Calculated properties

Compound & Space group & Case & Method & Remark & Maximum zone-center phonon frequency (no LO-TO splitting) [cm-1] & experimental value \\
\hline
Fe-Pt compound Fe$_{2}$Pt & Cmmm, no. 65 & at the lattice parameters of Fe$_{2}$Co & EAM (force field) & without LO-TO splitting & 334 & - \\
Zr2P2O & C2/m & - & MACE-MPA-0 (machine-learned potential) & without LO-TO splitting & 561 & - \\
BAl$_{3}$N$_{3}$P & Amm2, no. 38 & - & PET-OMat-S (machine-learned potential) & without LO-TO splitting & 772 & - \\
B7NAs6 & R3 & - & DFT (PBEsol) & without LO-TO splitting & 811 & - \\
zinc silicide Zn$_{2}$Si & Fm$\bar{3}$m, no. 225 & (001) in-plane biaxial strain of -1% & PET-MAD-S 1.6 (machine-learned potential) & without LO-TO splitting & 218 & - \\
CuAl$_{2}$AsSe$_{2}$ & I$\bar{4}$m2, no. 119 & - & PET-OMat-S (machine-learned potential) & without LO-TO splitting & 382 & - \\
lead tungsten oxide PbWO$_{4}$ & I4$_{1}$/a, no. 88 & at the lattice parameters of CaWO$_{4}$ & r2SCAN meta-GGA & without LO-TO splitting & 943 & unstrained PbWO4 (scheelite, I41/a): highest zone-centre phonon 905 cm⁻¹ (Ag W-O stretch, Raman) \\
Hf$_{3}$ZrCN$_{3}$ & Pm$\bar{3}$m, no. 221 & - & r2SCAN meta-GGA & without LO-TO splitting & 571 & - \\
A15 Nb$_{3}$Rh & - & (111) in-plane biaxial strain of +1% & HSE06 hybrid DFT & without LO-TO splitting & 323 & - \\
CdIn2GeSbAs3 & Cm & -0.75% uniaxial strain along [010] & SevenNet-l3i5 (machine-learned potential) & without LO-TO splitting & 220 & - \\
calcium tin selenide CaSn$_{2}$Se$_{3}$ & P$\bar{3}$m1, no. 164 & - & r2SCAN meta-GGA & without LO-TO splitting & 210 & - \\
2H-NbS$_{2}$ & - & [1$\bar{1}$00]–[0001] shear strain: +2.25% & r²SCAN+D3(BJ) & without LO-TO splitting & 409 & unstrained NbS2 (3-layer polytype, R3m): highest zone-centre phonon 450 cm⁻¹ (Raman spectroscopy) \\
YOI & Pmmn, no. 59 & - & HSE06+D3 & without LO-TO splitting & 509 & - \\
NiCuAs2 & P-3m1 & - & GAM & without LO-TO splitting & 240 & - \\
Ru-Al compound Ru$_{2}$Al$_{3}$ & I4/mmm, no. 139 & under uniaxial strain of +1% in the [100] direction & DFT (PBEsol) & without LO-TO splitting & 413 & - \\
Ga$_{5}$PAsSb$_{3}$ & Imm2, no. 44 & - & r2SCAN meta-GGA & without LO-TO splitting & 326 & - \\
L12 TiPd$_{3}$ & Pm$\bar{3}$m, no. 221 & (111) in-plane biaxial strain of +1.5% & HISS & without LO-TO splitting & 222 & - \\
yttrium rhodium nickel boride YRh$_{2}$NiB & P4/mmm, no. 123 & +2% [100] uniaxial strain, lateral dimensions fixed & HSE06 hybrid DFT & without LO-TO splitting & 497 & - \\
Gd2Si2O7 & C2/m & at 5 GPa & rigid-ion Morse (force field) & without LO-TO splitting & 1009 & - \\
SnV$_{3}$CGe$_{3}$ & P3m1, no. 156 & at the lattice parameters of SnSi$_{3}$CGe$_{3}$ & r2SCAN meta-GGA & without LO-TO splitting & 736 & - \\
Ti-Cu-In-Ga compound Ti$_{2}$Cu$_{2}$InGa & P$\bar{6}$m2, no. 187 & - & DFT (PBEsol) & without LO-TO splitting & 268 & - \\
Bi$_{2}$STeBr$_{2}$ & P3m1, no. 156 & at the lattice parameters of Bi$_{2}$STeCl$_{2}$ & r²SCAN+D3(BJ) & without LO-TO splitting & 249 & - \\
SrCaMg$_{4}$In$_{2}$Sn$_{2}$ & Amm2, no. 38 & - & PET-MAD-S 1.6 (machine-learned potential) & without LO-TO splitting & 256 & - \\
Ti6CoSe2 & P-62m & - & DFT (PBEsol) & without LO-TO splitting & 319 & - \\